formula	space group	system	theory	remark	result	measured
ordered Hf$_{0.75}$Zr$_{0.25}$O$_2$	C2/m, monoclinic	biaxial ε$_∥$ = -1%, (001) plane	DFT-PBE	-	electron band mass 0.78 m_0	-
Ca6As2Cl3Br3	P4mm	-	PBE0	-	calculated bandgap 3.26 eV	-
InSbSeTe$_2$	R3m, rhombohedral	-	DFT (LDA)	-	cell volume per atom 28.6 Å^3/atom	-
InGaS2	-	sheet, +1% biaxial strain in its plane	DFT-HSE06	doubtful	VBM depth below vacuum 7.00 eV	-
CdPbZr2S6	Pmm2	-	DFT-PBE	-	calculated minimum direct band gap 0.736 eV	-
Au$_3$Pd$_3$Sn$_2$	R-3m, rhombohedral	-	DFT-r2SCAN	-	formation energy -0.24 eV/atom	-
Sc2InN3	P-3m1	+2% biaxial strain in the (0001) plane	HSEsol	-	calculated minimum direct band gap 3.427 eV	-
CuF	P63mc	-	DFT-r2SCAN	-	calculated bandgap 0.35 eV	-
germanium monoselenide	-	freestanding sheet, -1.5% equibiaxial in-plane strain	DFT (LDA)	-	calculated bandgap 0.55 eV	-
Sr3NCl3	Pm-3m	-	PET-OMat-S+D3(BJ) (machine-learned potential)	without LO-TO splitting	maximum zone-center phonon frequency (no LO-TO splitting) 243 cm^-1	-
Cs2LiBiI6	P4/mmm	-	HSE06@PBE	-	calculated bandgap 0.87 eV	-
MnNa$_5$O$_5$	C2/c, monoclinic	ferromagnetic configuration	DFT-HSE06	-	calculated bandgap 2.22 eV	-
antimony telluroiodide	P2$_1$/c, monoclinic	-	GLLB-SC	doubtful	hole effective mass (harmonic mean over directions) 0.592 m_0	-
γ-CuTi	P4/nmm, tetragonal	-	vdW-DF-cx	-	formation energy -0.14 eV/atom	formation enthalpy -19.2 kJ/mol (powder, high-temperature calorimetry)
CNTi$_2$	P3m1, trigonal	-	SCAN	-	DOS near E$_F$ (about ±0.4 eV) 0.296 states/eV per atom	-
F$_6$Li$_2$V	P-3m1, trigonal	-	DFT-PBE	-	spin polarization around the Fermi energy 100 %; largest atomic spin magnetic moment 1.089 μ_B	-
ScInN2	P4/mmm	-	DFT-r2SCAN	-	cell volume per atom 12.0 Å^3/atom	-
ordered Hg$_{0.5}$Zn$_{0.5}$Se$_{0.5}$Te$_{0.5}$	P3m1, trigonal	biaxial ε$_∥$ = -1.5%, (11-20) plane	PET-OMat-S (machine-learned potential)	-	strain energy 3.046 meV atom⁻¹; average in-plane stress (σ$_{xx}$ + σ$_{yy}$)/2 (tensile > 0) -1.085 GPa	-
CrBO3	R-3c	-	DFT-HSE06	-	magnetic moment per atom 0.60 μB/atom	-
HfV	P-6m2	-	PW91	-	magnetic moment per atom 0.59 μB/atom	-
Bi$_2$O$_4$RbTl	C2, monoclinic	-	DFT-PBE	doubtful: the k-points may have missed a band edge, or a crossing of bands	electron band mass 0.61 m_0	-
ordered Na$_{0.5}$Li$_{0.5}$MnO$_2$	P2/m, monoclinic	-	DFT-PBE	-	magnetic moment per atom 1.00 μB/atom	-
tantala	C2/m, monoclinic	-	optB88-vdW	-	electron band mass 0.46 m_0	-
BiGe$_2$S$_5$Sb	Cm, monoclinic	-1.5% uniaxial deformation along [001], cell otherwise fixed	PET-OMat-S (machine-learned potential)	-	strain energy 2.380 meV atom⁻¹; uniaxial stress (+ tensile, − compressive) 0.259 GPa	-
B$_2$NSb	P3m1, trigonal	-	DFT-PBE	-	cell volume per atom 12.2 Å^3/atom	-
CIn$_2$S	P3m1, trigonal	+2% biaxial strain in (0001), no Poisson relaxation	r²SCAN+D3(BJ)	-	strain energy 9.864 meV atom⁻¹; average in-plane stress (σ$_{xx}$ + σ$_{yy}$)/2 (tensile > 0) 3.685 GPa	-
Sr3NbRu2O9	Cmmm	+2% biaxial strain in the (001) plane	DFT-PBE	-	longest O–neighbour distance in the first coordination sphere 2.062 Å; out-of-plane strain ε$_⊥$ for the (001) orientation -1.342 %	-
Mg2Cd2ZnHgTe6	C2	+1% biaxial strain in the (100) plane, other dimensions held	CHGNet 0.3.0 (machine-learned potential)	-	strain energy 1.473 meV atom⁻¹; average in-plane stress (σ$_{xx}$ + σ$_{yy}$)/2 (tensile > 0) 0.650 GPa	-
CoNiGe4	R-3m	-	DFT-PBEsol	-	cell volume per atom 14.8 Å^3/atom	-
AsCd$_2$Cl	P3m1, trigonal	-3.6% biaxial strain in (0001), no Poisson relaxation	PBE0	-	calculated bandgap 0.00 eV	-
B$_4$InN$_5$	R3m, rhombohedral	-	DFT-PBEsol	-	cell volume per atom 7.5 Å^3/atom	-
ordered GaP$_{0.4}$As$_{0.4}$Sb$_{0.2}$	R3m, rhombohedral	biaxial ε$_∥$ = +3%, (0001) plane	DFT-PBE	-	strain energy 16.86 meV atom⁻¹; average in-plane stress (σ$_{xx}$ + σ$_{yy}$)/2 (tensile > 0) 3.703 GPa	-